DFT results

Within r²SCAN+rVV10, the (11-20) surface of La(HCO2)3 [R3m] is found to have a VBM depth below vacuum of 6.98 eV.
Mg$_2$O$_3$Sr [Immm] was studied in HSE06, where its net magnetic moment μ equals 0.00 μ_B/atom.
Within r²SCAN+rVV10, BiSc$_3$Te$_2$ [Immm] is found to have a particle elongation (Gibbs–Wulff construction) of 1.02, a Wulff shape flatness of 1, a Wulff-averaged surface energy of 0.545 J/m2, a formation energy E$_f$ of 5 nm NPs of -1.027 eV/atom and a degree of sphericity of the equilibrium crystal habit of 0.81.
The (102) surface of Ag2CdZn [P4/mmm] was studied in r²SCAN+rVV10, where its surface energy equals 1.14 J/m2.
AgS$_{32}$Y$_{16}$Zn$_7$ [P$\bar{4}$3m] was studied in r²SCANh, where its average volume per atom equals 23.8 Å³/atom.
Within r²SCAN+rVV10, Ag$_8$FeS$_8$Sb$_7$ [Cm] is found to have a calculated E$_g$ of 0.00 eV.
fluorite-type PtAl2 [Fm-3m] was studied in r²SCAN, where its E$_f$ equals -0.97 eV/atom. Measurements on it find a formation enthalpy of -252 kJ/mol (quoted from the de Boer and Pretorius compilations).
Within r²SCAN, Ba$_2$O$_4$Sn [P4/mmm] is found to have a net magnetic moment μ of 0.00 μ_B/atom.
ordered Ge$_{0.25}$Si$_{0.75}$O$_2$ [P3$_2$21] was studied in r²SCAN, where its calculated density equals 3.07 g/cm^3, its energy relative to the most stable decomposition products equals 22 meV/atom and its cohesive energy (E$_{coh}$) equals 6.08 eV/atom.
Ga$_2$IrLi [Fm$\bar{3}$m] was studied in r²SCAN, where its calculated density equals 10.27 g/cm^3, its cohesive energy (E$_{coh}$) equals 4.13 eV/atom and its D(E$_F$) equals 0.356 per eV per atom.
Within r²SCAN, Cu$_2$S$_3$SeSiZn [Pc] is found to have an E$_f$ of -0.62 eV/atom.
Within HSE06, Ge$_2$Li$_2$O$_5$ [Ccc2] is found to have an E$_f$ of -1.92 eV/atom.
NNbTa [P4/nmm] was studied in r²SCAN, where its net magnetic moment μ equals 0.00 μ_B/atom.
Within r²SCAN, CN$_{23}$Ti$_{36}$Zn$_6$ [Cm] (no spin) is found to have an average volume per atom of 11.3 Å³/atom.
Within an optimally tuned hybrid with spin-orbit coupling, Ag$_2$BeSiTe$_4$ [I$\bar{4}$] is found to have a calculated E$_g$ of 1.74 eV.
Within r²SCAN, against HSE06's band edges, a copper dopant on a cadmium site ($\mathrm{Cu_{Cd}}$) in As$_4$BeCdSi$_2$ [I$\bar{4}$] is found to have an acceptor ionization energy of 0.08 eV and a min(E$_T$ − E$_V$, E$_C$ − E$_T$) for the deepest defect level of 0.08 eV.